formula  space group  system  method  remark  result  measured
CsCdInP₂  C2/m, No. 12  P-site Si (3-fold site), 1 of 12 replaced  HSE06  -  substitution energy E_sub 2.2 eV  -
AgCuAl₂Te₄(100) slab  I4̄2m, No. 121  6.1 Å thick film  HSE06  -  CBM depth below vacuum 4.2 eV  -
Ca₂Pt₃CuGa₄  P4̄m2, No. 115  Ca-site La, 1 of 8 replaced  HSEsol  -  average DOS within approximately ±0.4 eV of the Fermi level 0.388 states/eV per atom  -
MgSc₂Sn  P4/mmm, No. 123  neutral Mg monovacancy, 32-atom supercell, referenced to the pure elements  PBEsol  -  defect formation enthalpy ΔHf 1.1 eV  -
Sr₄YTe₅(110) slab  I4/m, No. 87  7.2 Å thick film  r2SCAN  -  E_surf 0.5 J m⁻²  -
Hf2Zn3Ga  Pmm2  neutral Hf vacancy (next to 2 Ga, 2 Hf and 10 Zn), 36-atom cell, from the pure elements  r2SCAN+SOC  doubtful: it includes the strain energy of another functional's geometry  defect formation enthalpy ΔHf 2.6 eV  -
L12 MnPt3  Pm-3m  -  r2SCAN  -  atomic volume 15 Å3/atom  volume = 14.80 Å³/atom (diffraction)
ordered In₀.₅Ga₀.₅As₀.₇₅Sb₀.₂₅  Pmm2, No. 25  neutral Sb on the Ga site (next to 2 As and 2 Sb), 32-atom supercell, referenced to the pure elements  HSE06  doubtful: it includes the strain energy of another functional's geometry  defect formation enthalpy ΔHf 1.9 eV  -
In₆GaPAs₆  Imm2, No. 44  In-site Mg (site 4 of 6), 1 of 12 replaced  HSE06  doubtful: it includes the strain energy of another functional's geometry  substitution energy E_sub 0.4 eV  -
In3AlGaSbAs4  Cm  -  HSE06  -  calculated band gap Eg 0.5 eV  -
Ruddlesden-Popper Ba2SnO4  I4/mmm  Bi substituting for Sn, 1 in 5  SOGGA  -  net magnetic moment of the simulation cell (spin only) 0.968 μB; largest atomic spin magnetic moment 0.173 μB  -
ordered In₀.₂₅Al₀.₆₂₅Ga₀.₁₂₅P₀.₇₅Sb₀.₂₅  Pm, No. 6  -  HSE06  -  calculated band gap Eg 1.0 eV  -
Ti₂Rh(110) slab  I4/mmm, No. 139  10.7 Å thick film  r2SCAN  -  mean distance to the closest neighbouring atom 2.600 Å; geometric slab thickness excluding atomic radii 8.580 Å; min. internuclear distance 2.571 Å  -
CuMn₅S₈  F4̄3m, No. 216  neutral Cu self-interstitial, 28-atom supercell, referenced to the pure elements  HSE06  doubtful: it includes the strain energy of another functional's geometry  defect formation enthalpy ΔHf 1.2 eV  -
ScPt3Al2  P63/mmc  (10-10) surface, 3.7 Å film  LDA  -  average DOS within approximately ±0.2 eV of the Fermi level 0.625 states/eV per atom  -
Ti₃C₂N(010) slab  Immm, No. 71  8.5 Å thick film  r2SCAN-L  -  calculated band gap Eg 0.0 eV  -
silicon(IV) sulfide  -  thin film exposing the (010) face, thickness ~12 Å, Te replacing the outermost S atoms  PBEsol  -  calculated band gap Eg 1.8 eV  -
C54 RuAl₂  -  Al-site Tl, 25% Tl doping  r2SCAN  -  calculated highest occupied to lowest unoccupied eigenvalue gap 0.000 eV  -
Rh₅PtNi₂  Cm, No. 8  -  PET-OMat-S (machine-learned potential)  -  K0 224 GPa  -
Ag₂Al₇(112̄0) slab  P3̄1m, No. 162  10.2 Å thick film  optB88-vdW  -  vacuum work function 4.1 eV  -
MgHfZrIn  Pmmm  -  HSE06  -  calculated band gap Eg 0.0 eV  -
Pd₂NiAu  P4/mmm, No. 123  Au-site Ag, 12.5% Ag doping  PBEsol+DMFT  -  largest persistent d-electron local moment in the paramagnet 0.858 μB; largest instantaneous d-electron local moment 1.064 μB  -
ordered Sn₀.₇₅Ge₀.₂₅O₂  Cm, No. 8  neutral O self-interstitial, supercell size: 36 atoms  r2SCAN  -  calculated widest band gap in the vicinity of the Fermi level 2.585 eV; calculated highest occupied to lowest unoccupied eigenvalue gap 2.585 eV  -
Zr₂CuSi₄(001) slab  Cmcm, No. 63  3.7 Å thick film  EV93  -  vacuum work function 3.9 eV  -
WMoAl2  P4mm  neutral W vacancy, 32-atom cell, from the pure elements  LDA  doubtful: it includes the strain energy of another functional's geometry  defect formation enthalpy ΔHf 2.8 eV  -
AgPd₃Au₂Sn₈  Pm, No. 6  -  HSE06  doubtful: it includes the strain energy of another functional's geometry  E_f -0.3 eV atom⁻¹  -
ordered Ba₀.₂₅Sr₀.₅Ca₀.₂₅S  Cmmm, No. 65  -  PBEsol  -  Hill shear modulus 32.74 GPa; E_VRH 81.44 GPa; energy of mixing ΔE_mix (reference states: Sr₃CaS₄ and Ba₃CaS₄, both in space group Cmmm) -2.279 meV atom⁻¹; polycrystalline Poisson's ratio ν (Hill average) 0.244; longitudinal wave speed cL in a polycrystal 5.087 km s⁻¹; transverse elastic wave velocity in the polycrystal 2.961 km s⁻¹  -
HfNi₂Si₂  I4/mmm, No. 139  Si-site Pd, 25% Pd doping  r2SCAN  -  unit-cell edge length a 3.724 Å; lattice parameter c 10.01 Å; ⟨dNN⟩ (dopant site, 5-fold coordination) 2.444 Å; ΔV_atom/V_atom 4.022 %  -
TaMo₈(110) slab  I4/mmm, No. 139  13.3 Å thick film  HISS  -  calculated band gap Eg 0.0 eV  -
MgZn₂S₃(010) slab  Imm2, No. 44  17.4 Å thick film  LAK  -  CBM depth below vacuum 3.4 eV  -
Hf2PtS3Se3  -  sheet  HSE06  -  CBM depth below vacuum 4.5 eV  -
PdGaF₆  P1̄, No. 2  -  PBEsol  -  E_f -1.9 eV atom⁻¹  -